Calculated properties

[PBEsol] PbSi3C3Sn (Pm, no. 6), (001)-plane biaxial strain: -1% (remark: without LO-TO splitting): highest optical phonon frequency at Γ = 849 cm^-1
[optPBE-vdW] Ge7S3Se4 (R3m, no. 160): calculated E_g = 0.32 eV
[PBEsol] NiAs-type BaO (P63/mmc), -1% biaxial strain in the (11-20) plane (remark: without LO-TO splitting): highest optical phonon frequency at Γ = 433 cm^-1; vs observed: unstrained BaO (Fm-3m): highest zone-centre phonon = 146 cm⁻¹ (infrared TO mode)
[r2SCAN] layered lithium niobite, (10-10)-plane biaxial strain: -1%: calculated direct band gap = 1.751 eV
[PBEsol] SnZrNbWS8 (P-1, no. 2): frequency of the lowest Γ-point optical mode (negative values denote imaginary frequencies) = 47.48 cm^-1
[r2SCAN+SOC] Pd4Cu (I4/mmm): volume per atom = 14.3 Å³/atom
[AM05] RuHf2 (P4/mmm, no. 123), fixed Ta2Ru cell: average DOS within approximately ±0.2 eV of the Fermi level = 0.735 states/eV per atom
[r2SCAN] Ru2Mo3Cr (R-3m, no. 166), +2.4% (11-20) biaxial strain, out-of-plane dimension fixed: average nearest-neighbour interatomic distance = 2.648 Å, distance from chromium to the closest atom in its first coordination shell = 2.509 Å, largest Cr–ligand distance in the first coordination shell = 2.524 Å
[r2SCAN+D3(BJ)] 1T-vanadium(IV) selenide (remark: doubtful: the cell's symmetry or starting geometry may have kept it from a lower structure): frequency of the lowest Γ-point optical mode (negative values denote imaginary frequencies) = 125.6 cm^-1
[r2SCAN-L] ZnMnSi (P4/nmm, no. 129) (remark: not the ground state): average DOS within approximately ±0.2 eV of the Fermi level = 0.534 states/eV per atom, spin polarization around the Fermi energy = -19.37 %, maximum site-projected spin moment = 2.081 μ_B
[r2SCAN+D4] Ga5In3P2As6 (R3m, no. 160), shear strain of +3.6% between the [1-100] and [0001] directions: total energy per atom referenced to zero strain = 3.246 meV atom⁻¹, shear stress σ_s = 1.194 GPa
[PBEsol] Mg3GeSe4 (I-42m, no. 121) (remark: without LO-TO splitting): highest optical phonon frequency at Γ = 280 cm^-1
[r2SCAN] Mg2Sn2GeO8 (C2) (remark: without LO-TO splitting): highest optical phonon frequency at Γ = 702 cm^-1
[PBEsol] Ag2CuPd3O6 (P2/m, no. 10): frequency of the lowest Γ-point optical mode (negative values denote imaginary frequencies) = 84.19 cm^-1
[HSE06] LaPbSbO6 (P312), at 5 GPa: calculated E_g = 3.88 eV
[LDA] lithium tetraselenophosphate (P-43m, no. 215): direction-averaged hole mass m_h (harmonic mean) = 1.543 m_0, VRH shear modulus G = 4.00 GPa, E_Hill = 10.57 GPa, single-crystal elastic constant C11 = 22.40 GPa, single-crystal elastic constant C12 = 3.62 GPa
[PBEsol] AuSbO4 (I-4, no. 82): volume per atom = 15.2 Å³/atom
[r2SCAN] mercuric silicofluoride (R-3, no. 148): calculated E_g = 3.67 eV
[r2SCAN+D3(BJ)] ScInB2N4 (I-42m, no. 121): ΔE_f = -0.56 eV per atom
[HISS] SrAuAs (Cmcm): calculated E_g = 0.82 eV
[r2SCAN] Sc4In2AlN7 (R3m): calculated E_g = 1.38 eV
[TM] Ti2N (P-3m1), on the lattice of Hf2N: average DOS within approximately ±0.2 eV of the Fermi level = 0.980 states/eV per atom, mean Fermi velocity ⟨v_F⟩ = 1.977 10⁵ m/s
[rMS-RPBEl] ScLuLa6O2 (Fm-3m, no. 225), (001)-plane biaxial strain: -0.5%: average DOS within approximately ±0.2 eV of the Fermi level = 0.842 states/eV per atom, total energy per atom referenced to zero strain = 0.541 meV atom⁻¹, average in-plane stress (tensile positive) = -0.480 GPa
[PBEsol] Ag2Ti2ScIn (I4mm, no. 107): incompressibility = 101 GPa
[HSE06] NiMoSi (Imma, no. 74), fixed MoNiGa cell: calculated E_g = 0.00 eV
[r2SCAN] NiPtAuTa (I-4m2, no. 119), fixed TaIrPtNi cell: (ρλ)_avg over directions = 14.66 10⁻¹⁶ Ω m², resistivity–mean free path product in the basal plane = 14.65 10⁻¹⁶ Ω m², ρ_0 × λ (∥ c) = 14.66 10⁻¹⁶ Ω m²
[r2SCAN+D3(BJ)] WV3S8 (P-6m2): net magnetic moment μ = 0.24 μB/atom
[HSE03] In3Ru (P42/mnm, no. 136), (110)-plane biaxial strain: +1%: calculated direct band gap = 0.871 eV
[LDA (VWN)] In5Ba (P6/mmm, no. 191): average DOS within approximately ±0.2 eV of the Fermi level = 0.509 states/eV per atom
[r2SCAN] YNaAs2O7 (C2, no. 5), +1% [100] uniaxial strain: volume per atom = 14.5 Å³/atom
[HSE06] SnAu2MgCa (F222, no. 22): calculated E_g = 0.00 eV
[optB88-vdW] Al2Cu2ZrY (P-6m2, no. 187): calculated E_g = 0.00 eV